Simulation summary

## In4Al2AsPSb4 (C2), at 2 GPa
LDA results
remark: doubtful: the gap is so narrow that the bands may be crossed or inverted
theoretical Eg (direct): 0.081 eV

## barium oxide BaO (No. 194)
PBEsol results
remark: without LO-TO splitting
maximum zone-center phonon frequency (no LO-TO splitting): 253 cm-1
experiment: BaO (Fm-3m): highest zone-centre phonon = 146 cm⁻¹ (infrared TO mode)

## Sr2LuAsO6 (No. 12)
SevenNet-0 (machine-learned potential) results
formation energy: -2.67 eV atom⁻¹

## RbAsCl3F (No. 1), -1.5% biaxial strain parallel to (001)
PBEsol results
lowest q = 0 optical phonon frequency ν_opt (minus sign if imaginary): 47.71 cm-1
average high-frequency dielectric constant: 2.792
mean long-wavelength refractive index: 1.671

## SrZnGa intermetallic (No. 44)
r2SCAN results
ρ(300 K): 47.7 μΩ·cm

## InGaAl2P4 (R3m)
PBEsol results
remark: without LO-TO splitting
maximum zone-center phonon frequency (no LO-TO splitting): 441 cm-1

## BaMg2Zn2 (Cmmm)
r2SCAN results
lowest q = 0 optical phonon frequency ν_opt (minus sign if imaginary): 55.35 cm-1

## scandium indium oxide Sc4In2O (No. 139)
PBEsol results
remark: without LO-TO splitting
maximum zone-center phonon frequency (no LO-TO splitting): 487 cm-1

## Ga3AlBAs5 (No. 44)
r2SCAN results
cell volume per atom: 20.9 Å³ per atom

## ZrSi2 (Cmcm), -1% biaxial strain in the (001) plane
HSE06 results
cell volume per atom: 16.3 Å³ per atom
experiment: unstrained ZrSi2 (Cmcm): volume = 16.79 Å³/atom (diffraction)

## Heusler HfRu2Sn (No. 225)
HSE06 results
remark: doubtful
theoretical bandgap: 0.40 eV

## NbWRhAl intermetallic (No. 99)
r2SCAN results
crystal density: 10.88 g cm⁻³
average nearest-neighbor distance: 2.689 Å
a: 3.192 Å
c: 6.090 Å
average W-site bond length (13 nearest neighbors): 2.876 Å

## K2TeO3 (No. 9)
LDA results
theoretical Eg (direct): 3.338 eV

## Ca3SeC3 (No. 187), +1% biaxial strain parallel to (0001)
r2SCAN results
total energy per atom referenced to zero strain: 1.888 meV/atom
mean in-plane stress σ∥ (positive = tensile): 1.658 GPa

## InAl2P2N (Imm2)
PET-OMat-S+D3(BJ) (machine-learned potential) results
ΘD (elastic): 457.7 K

## lanthanum palladium silicide La2PdSi3 (No. 25), +2% biaxial strain parallel to (001)
r2SCAN results
remark: without LO-TO splitting
maximum zone-center phonon frequency (no LO-TO splitting): 394 cm-1

## Cs2CaCdBi2 intermetallic (No. 115)
PET-OMAD-S (machine-learned potential) results
c44: 6.73 GPa
Poisson's ratio (Voigt–Reuss–Hill average): 0.253
vL (polycrystal): 2.185 km/s
S-wave velocity of the polycrystalline material: 1.256 km/s
ΘD (elastic): 121.8 K

## copper thallium gallium sulfide Cu2TlGaS4 (No. 82)
WC results
cell volume per atom: 20.4 Å³ per atom

## Al4Se3S2 (No. 12)
r2SCAN-L results
cell volume per atom: 19.6 Å³ per atom

## Ag2Ga2S3Te (C2)
r2SCAN results
cell volume per atom: 23.5 Å³ per atom

## Ti6BP2 (P-62m)
r2SCAN results
formation energy: -1.03 eV atom⁻¹

## Cd3ZnSe4 (P-43m)
PBEsol results
lowest q = 0 optical phonon frequency ν_opt (minus sign if imaginary): 38.98 cm-1
optical birefringence (extraordinary minus ordinary): 0.000

## zirconium niobium carbide Zr2NbC2 (No. 15)
r2SCAN+SOC results
cell volume per atom: 14.9 Å³ per atom

## WMoSi2 (P4mm)
MS-B86bl results
density of states within about 0.2 eV of the Fermi energy: 0.296 states/eV per atom
Fermi-surface average of vF: 4.301 10⁵ m/s